First-principles data

compound & space group & system & method & remark & result & experiment \\
\hline
AlKSiO4 & I-4 & (110)-plane biaxial strain: +3.6% & GGA-PBEsol & - & elastic strain energy 12.29 meV per atom; average in-plane normal stress (+ tensile, − compressive) 3.447 GPa & - \\
ZnSiN2 & R3m & at 3 GPa & LDA & - & mean atomic volume 10.0 Å³/atom & - \\
SnZnAg2S2Te2 & Fmm2 & - & r²SCAN0+SOC & - & mean atomic volume 27.1 Å³/atom & - \\
Cs2Pd3Se4 & Fmmm & - & rMS-RPBEl & doubtful: it relaxed to a cell whose proportions differ from the given one's by over 8% & mean atomic volume 34.0 Å³/atom & - \\
Ta2ZrSiC2 & P63mc & in the ZrTa2AlC2 lattice & SCAN & - & DOS near EF (about ±0.4 eV) 0.362 states/eV per atom & - \\
BaClBr & P4/nmm & in the SrClBr lattice & HSE & - & calculated direct band gap 5.941 eV & - \\
AlIn4P5 & I-4m2 & - & evGW@r²SCAN & - & calculated direct band gap 1.838 eV & Al0.2In0.8P (P63mc): band gap = 1.8 eV (nanostructure, 300 K, broad cathodoluminescence peak assigned to the shell) \\
ZnMg3Se4 & Cmmm & - & r²SCAN & - & mean atomic volume 20.0 Å³/atom & - \\
Al2InN3 & P3m1 & pressurized to 3 GPa & GGA-PBEsol & - & lowest Γ-point phonon frequency excluding acoustic modes (imaginary reported as negative) 103.9 cm⁻¹; orientation-averaged phonon thermal conductivity at 300 K 84.58 W/m·K; κ_lat ⊥ c at 300 K 105.2 W/m·K; κL,c(300 K) 43.37 W/m·K; average κL at 300 K (isotopically pure) 85.10 W/m·K & - \\
LiAg3TiSeS3 & R3m & - & r²SCAN & - & electron effective mass 1.80 m_e & - \\
SnHfSe3Te & P3m1 & - & rVV10 & - & mean atomic volume 27.9 Å³/atom & - \\
CaLiSn & I4/mmm & - & OFR2 & - & mean atomic volume 25.3 Å³/atom & - \\
NbLu2KO6 & R3 & - & MACE-MPA-0 (machine-learned potential) & - & bulk modulus B0 118 GPa & - \\
Li2K2SeTe & P4mm & uniaxial strain ε = -1.2% along [110] & LDA & - & lowest Γ-point phonon frequency excluding acoustic modes (imaginary reported as negative) 81.18 cm⁻¹; mean electronic dielectric constant ε∞ 4.476; long-wavelength index of refraction (isotropic average) 2.116 & - \\
Hf2PtAu & Cmmm & - & GGA-PBEsol & doubtful: it relaxed to a cell whose proportions differ from the given one's by over 8% & enthalpy of formation -0.69 eV atom⁻¹ & - \\
Cs2Sb2STe2Se & P1 & - & r²SCAN & - & calculated electronic band gap 1.59 eV & - \\
SnPdAu2 & R3m & - & HSE & - & mean atomic volume 20.0 Å³/atom & - \\
PdPt3 & Pm-3m & in the Pt3Ag lattice & PBEsol+DMFT & - & max. long-lived d moment (PM state) 0.115 μ_B; largest unscreened (instantaneous) d-shell local moment 0.795 μ_B; quasiparticle mass enhancement 1.059 & - \\
Co2CaBP & I4mm & - & GGA-PBEsol & - & enthalpy of formation -0.69 eV atom⁻¹ & - \\
ZnHg3Te4 & I-42m & - & LDA & without LO-TO splitting & highest phonon wavenumber at q = 0 (without LO–TO splitting) 182 cm⁻¹ & - \\
Ba2ScO3F & P4/nmm & - & SevenNet-l3i5 (machine-learned potential) & - & enthalpy of formation -3.26 eV atom⁻¹ & - \\
LiTaO2 & P63/mmc & - & WC & - & directionally averaged hole effective mass (harmonic mean) 0.662 m_e & - \\
Cu2BrI & P42cm & - & rVV10 & - & enthalpy of formation -0.35 eV atom⁻¹ & - \\
Al5Pt & P-3m1 & - & PET-OMat-S (machine-learned potential) & - & isotropic shear modulus μ (Hill approximation) 20.23 GPa; aggregate Young's modulus Y (VRH) 56.52 GPa; C11 102.7 GPa; C12 73.49 GPa; C13 83.89 GPa; C33 166.9 GPa & - \\